Task: estimate the r2SCAN result for Y3ScO6 (space group R3, No. 146) (remark: doubtful: it includes the strain energy of another functional's geometry).
Answer: ΔH_f -3.9 eV per atom

Measurements on V3B4 (Immm) find a = 2.982, b = 3.06, c = 13.225 Å (295 K, diffraction, on the paper's own axes). Measurements on unstrained V3B4 (orthorhombic, Immm) find a density of 5.43 g/cm³ (theoretical (X-ray) density).
Q: What does r2SCAN give for V3B4 (space group Immm) (+2% biaxial strain in the (010) plane)?
A: The a-axis lattice constant is 3.029 Å, the unit-cell parameter b is 2.997 Å, the cell length c is 13.43 Å, the ρ is 5.343 g/cm³, the average nearest-neighbour interatomic distance is 1.977 Å and the min. B–1NN distance is 1.756 Å.

Task: estimate the HSEsol result for a 2D sheet of PbTiCl3I3 (biaxial in-plane strain ε = +1.6%).
Answer: theoretical minimum direct band gap 2.320 eV

Q: What does PBE give for D022 niobium trialuminide (space group I4/mmm, No. 139)?
A: The lowest optical-branch frequency at the BZ center (negative for an imaginary mode) is 170.0 1/cm.

Task: estimate the PET-OMat-S (machine-learned potential) result for NbMnB (space group P-62m, No. 189) (remark: without LO-TO splitting).
Answer: highest optical phonon frequency at Γ 545 1/cm

Task: estimate the LDA result for Ba2SnTiO6 (space group P4/mmm, No. 123) (-3% equibiaxial strain in (001)) (remark: doubtful).
Answer: harmonic mean of the directional hole effective masses 1.373 m_e

Q: What does r2SCAN+rVV10 give for Cr2SbBr2I (space group Pmm2, No. 25) (remark: doubtful: it includes the strain energy of another functional's geometry)?
A: The ΔH_f is -0.7 eV per atom.

Task: estimate the PBE result for Pt2Pd3RuSi3 (space group Pm).
Answer: electronic DOS in a window of about ±0.2 eV centered on the Fermi energy 0.410 states/eV per atom

Task: estimate the PBEsol result for ordered Hg0.5Zn0.5S (space group P3m1, No. 156) (-3.6% biaxial strain in (0001), no Poisson relaxation).
Answer: average nearest-neighbour interatomic distance 2.319 Å, min. S–1NN distance 2.261 Å and distance from S to its farthest first-shell neighbor 2.484 Å

Q: What does GFN1-xTB (tight binding) give for CuPt-ordered In2PAs (space group R3m) (+1.5% biaxial strain in the (0001) plane)?
A: The lowest optical-branch frequency at the BZ center (negative for an imaginary mode) is 30.84 1/cm.

Q: What does r2SCAN give for InAlO3 (space group Pm-3m)?
A: The atomic volume is 10 Å³/atom.

Q: What does PBE+D3(BJ) give for ordered Mo0.5W0.5S1.5Se0.5 (space group P3m1, No. 156)?
A: The atomic volume is 18 Å³/atom.

Task: estimate the PBE result for Zr3TiN4 (space group P4/mmm) (-0.75% biaxial strain in the (001) plane) (remark: without LO-TO splitting).
Answer: highest optical phonon frequency at Γ 595 1/cm

Q: What does PBEsol give for Na2TiO3 (space group C2/c, No. 15)?
A: The atomic volume is 11 Å³/atom.

In experiments on unstrained RbBe2BO3F2 (R32), the optical gap is 8.18 eV (UV absorption edge).
Task: estimate the PBE0@PBE result for RbBe2BO3F2 (space group R32) (-3.6% biaxial strain in the (0001) plane).
Answer: theoretical minimum direct band gap 8.380 eV

Task: estimate the MACE-MPA-0 (machine-learned potential) result for SrPbRhO4 (space group I4mm).
Answer: ΔH_f -1.6 eV per atom

Task: estimate the MACE-MPA-0 (machine-learned potential) result for ordered Ta0.625Nb0.375C (space group R-3m, No. 166).
Answer: bulk modulus K 365 GPa

Q: What does r2SCAN give for NaLi3H8N4 (space group C2) (at 4.5 GPa) (remark: without LO-TO splitting)?
A: The highest optical phonon frequency at Γ is 3527 1/cm.

Q: What does HSEsol give for BiSb3Se3Te3 (space group R3m) (-2.25% biaxial strain in the (001) plane, other dimensions held)?
A: The theoretical band gap is 0.2 eV.

Q: What does PBEsol give for Pb3Ti2S7 (space group I4/mmm, No. 139)?
A: The electronic DOS in a window of about ±0.4 eV centered on the Fermi energy is 0.172 states/eV per atom.

Experimentally, CdSe (P63mc) has a bulk modulus of 55 GPa.
Task: estimate the PW91 result for zinc-blende cadmium selenide.
Answer: bulk modulus K 48 GPa

Task: estimate the PBE result for AsTaO4 (space group Cmmm, No. 65) (P-1 before relaxation).
Answer: theoretical minimum direct band gap 1.224 eV

Q: What does r2SCAN give for alpha-zirconium?
A: The electronic DOS in a window of about ±0.2 eV centered on the Fermi energy is 0.884 states/eV per atom and the ⟨v_F⟩ is 3.715 10⁵ m/s.

Q: What does r2SCAN give for ordered GeS0.5Te0.5 (space group P4/mmm, No. 123)?
A: The a-axis lattice constant is 4.045 Å, the cell length c is 5.721 Å, the ρ is 5.411 g/cm³ and the average nearest-neighbour interatomic distance is 2.860 Å.